Computed values

We ran r2SCAN+D3(BJ)-ATM on Zr at the Hf position in cubic HfV2O7 [#205] (1 in 4) and found that its ΔE_sub is 0.24 eV.
When Hf2ZrTiN4(11-20) [#166] (4.7 Å film) is calculated with rev-vdW-DF2, the DOS near E_F (about ±0.2 eV) is 0.620 states/eV per atom.
We ran r2SCAN meta-GGA on In at the Bi position in Y6CuBi2 [#157] (1 in 6) and found that its lattice parameter a is 8.394 Å, its lattice parameter c is 4.192 Å, its mean distance between the dopant and its 9 nearest neighbours is 3.255 Å and its change in average atomic volume is -0.185 %.
When Sb at the Pt position in Tl2PtCl4Br2 [#139] (1 in 4) is calculated with r2SCAN meta-GGA, the total spin moment per cell is 1 Bohr magnetons and the largest local magnetic moment (spin contribution) is 0.194 Bohr magnetons.
When Ti at the vanadium position in tetragonal LaVO4 (1 in 6) is calculated with DFT (PBEsol), the total spin moment per cell is 1 Bohr magnetons and the largest local magnetic moment (spin contribution) is 0.136 Bohr magnetons.
When Li at the Pd position in Ag2PdSn [#187] (1 in 9) is calculated with vdW-DF2 (remark: doubtful), the DOS near E_F (about ±0.4 eV) is 0.463 states/eV per atom.
We ran PET-OMAD-S (machine-learned potential) on P at the C position in Sc8C3Se3O [#166] (1 in 6) and found that its ΔE_sub is -1.14 eV.
When LuFe4Cu3O12 [#204] is calculated with HSE06 hybrid DFT (remark: doubtful), the largest local magnetic moment (spin contribution) is 3.828 Bohr magnetons.
When the neutral C vacancy (next to 1 Hf, 3 W and 2 Zr) in HfZrW2C4 [#12] (32-atom cell) is calculated with DFT (PBEsol) (remark: doubtful: it relaxed to a cell whose proportions differ from the given one's by over 8%), the DOS near E_F (about ±0.4 eV) is 0.312 states/eV per atom.
When MnFeNi6 [#123] is calculated with MEAM (force field), the c44 is 101.0 GPa and the VRH Poisson's ratio is 0.302.
We ran HSE06 hybrid DFT on CaAl2O4 [#11] and found that its average volume per atom is 10.3 Å3/atom. Measurements on CaAl2O4 (P21/c) find a volume of 12.76 Å³/atom (diffraction).
When Sn at the Sb position in AuSb [#166] (1 in 14) is calculated with DFT (PBEsol), the ΔE_sub is -0.20 eV.
When Te at the Sb position (next to 1 Ga and 3 In) in In6Ga2As5Sb3 [#6] (1 in 6) is calculated with r2SCAN+SOC (remark: doubtful: it includes the strain energy of another functional's geometry), the ΔE_sub is -0.01 eV.
We ran r2SCAN meta-GGA on Mg2Pb3S5 [#12] and found that its lattice parameter a is 6.892 Å, its cell length b is 3.980 Å and its lattice parameter c is 16.88 Å.
When a neutral Mg-on-Al antisite in Mg4La5Al [#123] (40-atom cell, from the pure elements) is calculated with MACE-MPA-0 (machine-learned potential), the formation energy E_f is 0.44 eV.
When CaAu2GaAl(100) [#119] (6.2 Å film) is calculated with SevenNet-0 (machine-learned potential), the γ_surf is 0.65 J/m^2.